formula  space group  case  method  remark  result  lab value
Ge4STe3  Cm  neutral S monovacancy (site 1 of 2), 32-atom cell  HISS+SOC  -  calculated widest band gap in the vicinity of the Fermi level 0.668 eV; calculated HOMO-LUMO energy gap ΔE_HL 0.668 eV  -
TiPtS2Se2  Pm  -  DD-r2SCANH+SOC  -  calculated widest band gap in the vicinity of the Fermi level 0.860 eV; calculated HOMO-LUMO energy gap ΔE_HL 0.860 eV  -
Na2CaSnBr6  R3  substitutional Mg impurity at the Na site (site 2 of 2), 1 in 6  DFT-HSE06  -  calculated widest band gap in the vicinity of the Fermi level 2.224 eV; calculated HOMO-LUMO energy gap ΔE_HL 1.734 eV; total magnetic moment per cell 1 μ_B; highest spin moment of any atom 0.398 μ_B  -
MgZnSe2  P1  -  DFT-HSE06  -  calculated widest band gap in the vicinity of the Fermi level 2.905 eV; calculated HOMO-LUMO energy gap ΔE_HL 2.905 eV  -
alpha-PbO2-type SnO2  Pbcn  -  DD-PBE0  -  calculated widest band gap in the vicinity of the Fermi level 3.736 eV; calculated HOMO-LUMO energy gap ΔE_HL 3.736 eV  SnO2 (Pbcn): band gap 3.74 eV (film, optical transmission)
Rb3KAu2Sb2  Pm  Na substituting for Rb (site 1 of 3), 1 in 12  DFT-HSE06  -  calculated widest band gap in the vicinity of the Fermi level 1.487 eV; calculated HOMO-LUMO energy gap ΔE_HL 1.487 eV  -
stannite-type silver zinc tin sulfide  -  -  DFT-HSE06  -  calculated widest band gap in the vicinity of the Fermi level 1.355 eV; calculated HOMO-LUMO energy gap ΔE_HL 1.355 eV  -
zinc blende gallium nitride  F-43m  -  HLE16  -  calculated widest band gap in the vicinity of the Fermi level 2.630 eV; calculated HOMO-LUMO energy gap ΔE_HL 2.630 eV  band gap 3.3 eV (zincblende, 0 K)
lead sulfide  P21/m  substitutional Sn impurity at the Pb site (6-fold site), 1 in 16  DSH  -  calculated widest band gap in the vicinity of the Fermi level 1.654 eV; calculated HOMO-LUMO energy gap ΔE_HL 1.654 eV  PbS (phase not stated): band gap 0.4 eV (298 K, depends on assumed effective masses, p-n junction measurements)
ZnN6  C2  neutral N vacancy (site 8 of 8), 42-atom cell  DFT-HSE06  -  calculated widest band gap in the vicinity of the Fermi level 2.450 eV; calculated HOMO-LUMO energy gap ΔE_HL 2.450 eV; total magnetic moment per cell 1 μ_B; highest spin moment of any atom 0.203 μ_B  -
Pb5HgTe6  C2/m  neutral Pb monovacancy (site 3 of 3), 36-atom cell  DFT-HSE06  -  calculated widest band gap in the vicinity of the Fermi level 0.202 eV; calculated HOMO-LUMO energy gap ΔE_HL 0.000 eV  -
lanthanum manganite  Pnma  -  DFT-PBEsol  doubtful: the moment doesn't fit the electron count, so bands are partly filled on this k-mesh  calculated widest band gap in the vicinity of the Fermi level 0.308 eV; calculated HOMO-LUMO energy gap ΔE_HL 0.000 eV  band gap 1.3 eV (orthorhombic perovskite)
silver chloride  R3m  -  N12  -  calculated widest band gap in the vicinity of the Fermi level 1.639 eV; calculated HOMO-LUMO energy gap ΔE_HL 1.639 eV  AgCl (Fm-3m): band gap 3.2 eV (indirect)
Mg2Cd2STe3  C2  As substituting for Te (site 2 of 2), 1 in 12  DFT-HSE06  -  calculated widest band gap in the vicinity of the Fermi level 1.123 eV; calculated HOMO-LUMO energy gap ΔE_HL 0.804 eV; total magnetic moment per cell 1 μ_B; highest spin moment of any atom 0.453 μ_B  -
BaCaZnSe3  Cmcm  substitutional La impurity at the Ba site, 1 in 6  DFT-PBEsol  -  calculated widest band gap in the vicinity of the Fermi level 1.516 eV; calculated HOMO-LUMO energy gap ΔE_HL 0.000 eV  -
InAl3AsSb3  Pm  neutral In vacancy, 32-atom cell  r2SCAN+D4  -  calculated widest band gap in the vicinity of the Fermi level 0.281 eV; calculated HOMO-LUMO energy gap ΔE_HL 0.000 eV  -
CuInHfSe4  Imma  substitutional Mn impurity at the Cu site, 1 in 4  DFT-HSE06  doubtful: the moment doesn't fit the electron count, so bands are partly filled on this k-mesh  calculated widest band gap in the vicinity of the Fermi level 0.779 eV; calculated HOMO-LUMO energy gap ΔE_HL 0.000 eV; total magnetic moment per cell 4.5 μ_B; highest spin moment of any atom 4.452 μ_B  -
MgHg3Te4  Pmn21  neutral Te vacancy (site 2 of 3), 32-atom cell  DFT-r2SCAN  -  calculated widest band gap in the vicinity of the Fermi level 0.905 eV; calculated HOMO-LUMO energy gap ΔE_HL 0.905 eV  -
Al3B4N7  R3m  C substituting for N (site 5 of 7), 14.3% C  PBEsol+D3(BJ)  -  calculated widest band gap in the vicinity of the Fermi level 0.205 eV; calculated HOMO-LUMO energy gap ΔE_HL 0.000 eV  -
Ce3Pt3Bi4  I-43d  substitutional Pb impurity at the Bi site, 1 in 16  DFT-HSE06  -  calculated widest band gap in the vicinity of the Fermi level 0.570 eV; calculated HOMO-LUMO energy gap ΔE_HL 0.000 eV  Ce3Pt3Bi4 (cubic Y3Au3Sb4 type, I-43d): band gap 0.01 eV (small hybridization gap, from transport, activation-type resistivity)
Ga2Al2AsSb3  C2  -  DFT-HSE06  -  calculated widest band gap in the vicinity of the Fermi level 1.313 eV; calculated HOMO-LUMO energy gap ΔE_HL 1.313 eV  -
Ba2MnO3  C2/c  substitutional La impurity at the Ba site (site 2 of 2), 1 in 8  HISS  not the ground state; doubtful  calculated widest band gap in the vicinity of the Fermi level 1.896 eV  -
BaSrMnO4  I4mm  Al substituting for Mn, 1 in 4  DD-RSH-CAM  -  calculated widest band gap in the vicinity of the Fermi level 1.659 eV; calculated HOMO-LUMO energy gap ΔE_HL 0.944 eV; total magnetic moment per cell 2 μ_B; highest spin moment of any atom 3.015 μ_B  -
H2PbAlO2F3  P-1  substitutional N impurity at the O site (3-fold site), 1 in 8  DFT-HSE06  -  calculated widest band gap in the vicinity of the Fermi level 3.194 eV; calculated HOMO-LUMO energy gap ΔE_HL 3.194 eV; total magnetic moment per cell 1 μ_B  -
CdZn2O3  Pm  -  RS-DDH  -  calculated widest band gap in the vicinity of the Fermi level 1.844 eV; calculated HOMO-LUMO energy gap ΔE_HL 1.844 eV  -
Zn3In2Se6  P3m1  neutral Se monovacancy (next to 4 Zn), 33-atom cell  DFT (LDA)  -  calculated widest band gap in the vicinity of the Fermi level 0.494 eV; calculated HOMO-LUMO energy gap ΔE_HL 0.000 eV  -
Mg2Cd3S4Te  I-4m2  substitutional Ga impurity at the Cd site (next to 4 S), 1 in 15  DFT-r2SCAN  -  calculated widest band gap in the vicinity of the Fermi level 1.092 eV; calculated HOMO-LUMO energy gap ΔE_HL 0.000 eV  -
BaSrZnAs2  Cmc21  Sb substituting for Zn, 1 in 6  r2SCAN+D4  -  calculated widest band gap in the vicinity of the Fermi level 0.664 eV; calculated HOMO-LUMO energy gap ΔE_HL 0.000 eV  -
chalcopyrite ZnSnP2  I-42d  Mg substituting for Zn, 1 in 8  DFT-PBEsol  -  calculated widest band gap in the vicinity of the Fermi level 0.833 eV; calculated HOMO-LUMO energy gap ΔE_HL 0.833 eV  undoped ZnSnP2 (I-42d): band gap 1.62 eV
PbN3Cl  P21/m  S substituting for Cl, 1 in 6  optB88-vdW  doubtful: the moment doesn't fit the electron count, so bands are partly filled on this k-mesh  calculated widest band gap in the vicinity of the Fermi level 2.703 eV; calculated HOMO-LUMO energy gap ΔE_HL 0.000 eV  -
silicon ditelluride  -  substitutional Sb impurity at the Si site in a sheet, 1 in 8  DFT-HSE06  -  calculated widest band gap in the vicinity of the Fermi level 1.208 eV; calculated HOMO-LUMO energy gap ΔE_HL 0.000 eV  -
paraelectric SnPS3  -  substitutional Se impurity at the P site, 1 in 8  DFT-HSE06  doubtful: the cells may differ in a second way, such as a distortion that only some of them made, so their differences needn't come from the stated change  calculated widest band gap in the vicinity of the Fermi level 1.309 eV; calculated HOMO-LUMO energy gap ΔE_HL 1.113 eV  -